DFT results

Zn3SeS2 [Cc] by r2SCAN => shear modulus G 34 GPa, Young's modulus E 88 GPa
MgFe2O9P2 [Pnma] by r2SCAN+U => density ρ 3.57 g/cm^3, energy relative to competing phases 41 meV/atom
cobalt borate phosphate [Cm] by PBEsol+DMFT at 600 K, paramagnetic => largest unscreened (instantaneous) local moment along one axis within DMFT 2.92 Bohr magnetons, largest screened local moment along one axis from paramagnetic DMFT 2.90 Bohr magnetons, calculated energy gap of the paramagnetic state from dynamical mean-field theory 4.54 eV
Ti2VO6 [P42/mnm] by r2SCAN+U => magnetic moment per atom 0.00 Bohr magnetons per atom
LuBiB2O6 [R-3] by r2SCAN => V/N 12.1 Å^3/atom
LiMgPdSn-type CoFeVSi by the RPA on formation and cohesion (on r2SCAN's orbitals) (remark: from ferromagnetic hcp Co) => compound formation energy from RPA total energies -0.336 eV atom⁻¹
orthorhombic lithium magnesium nitride by HSE06 => calculated direct band gap 3.49 eV [measured: LiMgN (alloy, Fm-3m): band gap 3.2 eV (photoacoustic spectroscopy)]
defect chalcopyrite mercury indium selenide by r2SCAN+rVV10 => magnetic moment per atom 0.00 Bohr magnetons per atom
Te2Se [P63mc] by AMSET (on r2SCAN's bands) => electron drift mobility in the PV cell 214.7 cm2/V·s, hole mobility in the cell 76.1 cm2/V·s
Be8Ru3Ti(10-11) surface [P3m1] by r2SCAN => surface energy γ 2.89 J m-2
Fe7Li4O12 [C2/m] by r2SCAN+U => energy gain ΔE of the lowest spin order identified, collinear or noncollinear, vs. the candidate's own order 2.3 meV per magnetic atom, frozen-geometry noncollinear (NCL) energy gain 2.2 meV per magnetic atom, angle between the nearest non-collinear spins 75 °, noncollinear stabilization energy relative to the most stable collinear configuration 2.3 meV per magnetic atom, energy lowering from the most stable planar or collinear to a non-coplanar spin structure 0.0 meV per magnetic atom, stabilisation of the most favourable collinear or non-collinear magnetic structure with respect to FM 42 meV per magnetic atom
magnesium zirconium trioxide [R-3] by HSE06 => V/N 11.6 Å^3/atom
Rh2CeB2C(1 1 2) surface [I4/mmm] by r2SCAN => work function Φ 3.93 eV
CdPd15Th4(1 1 3) surface [P4/mmm] by r2SCAN => surface energy γ 1.49 J m-2
Co3Fe5 [Im-3m] by PBEsol => compression modulus 223 GPa
ScNaSi2O6 [C2/c] by HSE06 => calculated band gap 7.07 eV
strontium zincate(1 0 1) surface [Pnma] by r2SCAN => ionisation energy 4.26 eV
CsPO3 [P21/c] by r2SCAN => magnetic moment per atom 0.00 Bohr magnetons per atom
chalcopyrite ZGP [I-42d] by AFQMC on cohesion (with the RPA's size correction) => atomisation energy per atom calculated with AFQMC 3.38 eV atom⁻¹, correlation share of E_coh 52 %
TiGeSb [P4/nmm] by r2SCAN => shear modulus G 85 GPa, Young's modulus E 202 GPa
V2ScO6 [Cm] by r2SCAN+U (remark: the magnetic order is undecided) => magnetic moment per atom 0.11 Bohr magnetons per atom
CdHg3S4 [I-42m] by r2SCAN+rVV10 => formation energy per atom -0.34 eV atom⁻¹
pyrochlore lanthanum zirconium oxide(1 1 1) surface by r2SCAN (remark: may be polar) => surface energy γ 1.49 J m-2
Zr2Sr3O7 [Cmcm] by QSGW => minimum direct band gap (QSGW) 7.15 eV